PBEsol predicts that Ca5P8 (C2/m) ((001) plane strained biaxially by -1%) has a hole mass (harmonic mean over directions) of 0.516 m_e, an energy relative to the unstrained cell of 1.748 meV/atom and a mean in-plane stress, positive in tension of -1.230 GPa.
r2SCAN+D3(BJ)+SOC predicts that KPZn (P-6m2) has a theoretical smallest direct gap of 1.410 eV.
HSE03 gives CmO2 (Fm-3m) a largest spin moment on one atom of 6.081 μB.
SevenNet-l3i5 (machine-learned potential) predicts that Cu3Ti2 (P4/nmm) (sheared by +3.38% between the [100] and [001] axes) has an energy relative to the unstrained cell of 2.776 meV/atom and a shear stress of 1.901 GPa.
PET-OMat-S+D3(BJ) (machine-learned potential) predicts that C4H4Cl2HgN2O (P21/c) has a volume of 13.5 Å³/atom. In experiments on it, the volume is 13.60 Å³/atom (295 K, diffraction).
r2SCAN gives wurtzite-derived orthorhombic N2SnZn (Pna21) a mean electron mass of 0.07 m_e.
r2SCAN+rVV10 gives C5H10N2NiO8 (P-1) (external pressure of 4 GPa) a lowest optical phonon at the zone centre (negative if imaginary) of 62.08 cm⁻¹.
PBEsol predicts that PtZn2Ge (P63/mmc) has an energy of formation of -0.27 eV/atom.
LAK gives B13P2 (R-3m) a density of states within about 0.4 eV of the Fermi level of 0.192 states/eV per atom.
r2SCAN gives O4Sr2W (I4/mmm) a theoretical band gap of 0.00 eV.
PET-OMAD-S (machine-learned potential) gives BaPt2Si2Sr (P-6m2) (remark: without LO-TO splitting) a top optical phonon of 336 cm-1.
r2SCAN gives HfNiSi3 (P2/m) ((100) plane strained biaxially by +0.8%) a longest distance from Ni to its first shell of neighbours of 2.235 Å and a strain normal to the (100) plane of -0.523 %.